[r²SCAN] tetragonal MnPt8 (I4/mmm): calculated electronic band gap = 0.00 eV
[r²SCAN] tetragonal CaScSb (I4/mmm) (remark: the magnetic order is undecided): maximum magnetic moment on an individual atom = 0.50 μB, net magnetization = 0.11 T, absolute spin polarisation at the Fermi level = 51 %, energy gain of the FM state over the most stable alternative spin configuration = 1 meV per magnetic atom
[r²SCAN] LiBeAs (P4/nmm): formation energy per atom = -0.58 eV atom⁻¹
[r2SCAN+U] MnWO4 (P2/c): density = 7.22 g cm⁻³, energy relative to competing phases = -96 meV atom⁻¹; vs measured: density 7.25 g/cm³ (huebnerite)
[r²SCAN] cubic Pd3Si (Pm-3m): density = 10.18 g cm⁻³, energy relative to competing phases = 221 meV atom⁻¹, cohesive energy per atom = 4.63 eV atom⁻¹, electronic DOS g(EF) = 0.25 per eV per atom; vs measured: Pd3Si (Pnma): density 10.118 g/cm³ (X-ray)
[r²SCAN] orthorhombic Ni3Cu2Ga (Cmmm): calculated electronic band gap = 0.00 eV
[r²SCAN] tetragonal CsCu4S3 (P4/mmm), (103) slab (remark: perhaps lowered by a distortion): surface energy γ = 0.29 J m⁻²
[r²SCAN] Tb2BC (C2/m): V/N = 19.3 A^3/atom
[r2SCAN+U] MnSeO3 (Pnma): rigidity modulus = 43 GPa, modulus of elasticity in tension = 111 GPa
[r2SCAN+rVV10] monoclinic KHS3 (P2_1), (010) slab: surface energy γ = 0.24 J m⁻²
[r²SCAN] Heusler Co2ZnGe: maximum magnetic moment on an individual atom = 0.76 μB, net magnetization = 0.00 T, absolute spin polarisation at the Fermi level = 0.00 %, energy gain of the FM state over the most stable alternative spin configuration = -33 meV per magnetic atom
[r²SCAN] YIrGe (Pnma): K0 = 145 GPa
[OFR2] Cr3Si-type Mo3Sn: magnetic moment = 0.00 μB/atom
[r²SCAN] orthorhombic NaPbScO4 (Pmc2_1): rigidity modulus = 56 GPa, modulus of elasticity in tension = 143 GPa
[AFQMC on cohesion (with the RPA's size correction)] Sr2MgP2 (Cmc21): cohesive energy from auxiliary-field quantum Monte Carlo = 3.595 eV atom⁻¹, relative correlation contribution to the cohesive energy = 39 %
[r²SCAN] trigonal UCu2As2 (P-3m1): K0 = 102 GPa
[G0W0@r2SCAN (with r2SCAN's spin-orbit coupling added)] monoclinic Ag2CdSnSe3S (Cm): smallest direct bandgap in single-shot GW (G₀W₀) with spin–orbit effects = 0.70 eV, calculated minimum direct gap minus fundamental gap from G0W0 with spin-orbit coupling = 0.00 eV
[r²SCAN] tetragonal CaB4 (P4/mbm), (101) slab: surface energy γ = 2.13 J m⁻²
[HSE] monoclinic Al9Si2O16(BO3) (Cm): calculated electronic band gap = 6.80 eV
[r²SCAN] monoclinic Sr3Ge4P6 (P2_1/m): electronic dielectric permittivity εel (r2SCAN meta-GGA) = 9.31
[the RPA on the spins' coupling (on r2SCAN+U's orbitals)] tetragonal MnAs2O4 (P4_2/mbc): E_AFM − EFM (RPA) = -50 meV per magnetic atom
[derived from the RPA on the volume (on r2SCAN's orbitals)] HfCuSiAs (P4/nmm): mass density ρ within the random phase approximation (RPA) = 9.00 g cm⁻³
[r2SCAN+rVV10] tetragonal Al2GeTe (I-42d), (102) slab: surface energy γ = 0.83 J m⁻²
[spin-polarised G0W0@HSE06] monoclinic ZnVP2S6 (C2): height of the lowest empty d state above the conduction band bottom from one-shot GW on top of HSE06 = 0.77 eV
[r²SCAN] tetragonal SmTiGe (I4/mmm): V/N = 22.1 A^3/atom; vs measured: volume 21.49 Å³/atom (diffraction)
[r2SCAN+rVV10] triclinic CaAs3 (P-1): formation energy per atom = -0.69 eV atom⁻¹
[r2SCAN+U] rhombohedral BaTa2V2O11 (R-3m): magnetic moment = 0.00 μB/atom
[HSE] monoclinic LiTlCl4 (C2/m): calculated electronic band gap = 3.25 eV
[r²SCAN] tetragonal CdMn2O4 (I4_1/amd), (001) slab: surface energy γ = 0.92 J m⁻²
[HSE] trigonal MgZnSeS (P3m1): calculated minimum vertical gap between the valence and conduction bands = 3.13 eV
[r²SCAN] NbAu8 (I4/mmm), (110) surface: surface energy γ = 0.88 J m⁻²
[linear response in r2SCAN] Ta2AlC MAX phase: electron-phonon coupling constant λ (r2SCAN) = 0.31